Simulation summary

B4 MgSe, point defect S_Se, 1 in 18
functional: WC
remark: doubtful: it includes the strain energy of another functional's geometry
substitution energy: -0.47 eV

monoclinic TaNi2Te3 (P2_1/m), isolated sheet, 1 layer
functional: LDA
density of states within about 0.2 eV of the Fermi level: 0.475 states/eV per atom

rhombohedral NbWTi2C4 (R-3m), neutral point defect W_Nb, 32-atom cell, from the pure elements
functional: PBEsol
formation energy: 1.09 eV

rhombohedral In2Al3P4Sb (R3m), (11-20) facet, 6.1 Å film
functional: PBEsol
surface energy: 0.75 J/m²

monoclinic K2SrCd2O4 (C2/m), (010) facet, 7.4 Å film
functional: HISS
theoretical smallest direct gap: 3.444 eV

TiHf2TaSe8 (P2/m), Bi substituting for Hf (site 1 of 2), 1 in 4
functional: optB88-vdW
remark: doubtful: it includes the strain energy of another functional's geometry
substitution energy: 4.49 eV

tetragonal Pb4CdS3Se2 (I4mm), (100) facet, 8.4 Å film
functional: PBEsol
electron affinity: 3.59 eV

CaMgS2 (Cmcm), (001) surface, 8.2 Å film
functional: SG4
electron affinity: 1.89 eV

hexagonal FrNiBr3 (P6_3/mmc), neutral point defect Vac_Fr, 30-atom cell
functional: r2SCAN+rVV10
net spin moment of the cell: 11 μB
largest spin moment on one atom: 1.472 μB

tetragonal Hf5NbFe4 (P4/mmm)
functional: PET-OMat-S (machine-learned potential)
volume: 16.4 Å³ per atom

orthorhombic BaLaGeSn (Amm2)
functional: vdW-DF3-opt2
theoretical band gap: 0.00 eV

monoclinic SnSi7 (P2_1/m), neutral point defect Cu_i, 32-atom cell
functional: LDA
density of states within about 0.4 eV of the Fermi level: 0.155 states/eV per atom

monoclinic Al2NP (Cm), (010) facet, 6.9 Å film
functional: HSE06
mean distance to the nearest neighbour: 1.958 Å
distance between the film's outermost nuclei: 6.183 Å
shortest distance between two atoms: 1.791 Å

orthorhombic AuSn4Sb3 (Pmn2_1)
functional: rMS-RPBEl
density of states within about 0.4 eV of the Fermi level: 0.207 states/eV per atom

tetragonal RuGeSi (P4/nmm)
functional: PBEsol+DMFT
largest lasting moment of a d shell in the paramagnet: 0.073 μB
largest instantaneous moment of a d shell: 1.413 μB
mass enhancement of the quasiparticles: 1.100

tetragonal NbRu2RhAl2 (P4mm), (110) facet, 8.6 Å film
functional: GAM
work function: 4.43 eV

V2Pd3 (Cmcm), (110) surface, 8.9 Å film
functional: r2SCAN+rVV10
density of states within about 0.2 eV of the Fermi level: 1.094 states/eV per atom

cubic Mn (Fm-3m), point defect Zn_Mn, 1 in 27
functional: PBEsol
density of states within about 0.4 eV of the Fermi level: 1.349 states/eV per atom

tetragonal AcZnAsO (P4/nmm), (100) facet, 4.1 Å film
functional: HSE06
surface energy: 0.77 J/m²

CsCl-type MnPd, point defect Fe_Mn, 1 in 16
functional: r2SCAN
lattice constant a: 3.103 Å
mean distance from the doped site to its 8 nearest neighbours: 2.658 Å
change in volume per atom: -0.451 %

tetragonal YbNi2Ge2 (I4/mmm)
functional: r2SCAN
lattice constant a: 4.014 Å
lattice constant c: 9.875 Å
density: 9.096 g/cm³
mean distance to the nearest neighbour: 2.490 Å
shortest distance between two atoms: 2.334 Å
measured: a = 4.001, c = 9.733 Å (tetragonal ThCr2Si2-type)

Heusler NbCo2Ga, (110) facet, 6.2 Å film
functional: HSE06
remark: doubtful
work function: 4.49 eV

tetragonal SrNi4In2 (I4/mcm), (101) facet, 11.0 Å film
functional: r2SCAN+rVV10
density of states within about 0.2 eV of the Fermi level: 0.810 states/eV per atom

rhombohedral Rb4SSe (R-3m)
functional: HSE06
theoretical widest gap near the Fermi level: 2.745 eV
theoretical gap between filled and empty levels: 2.745 eV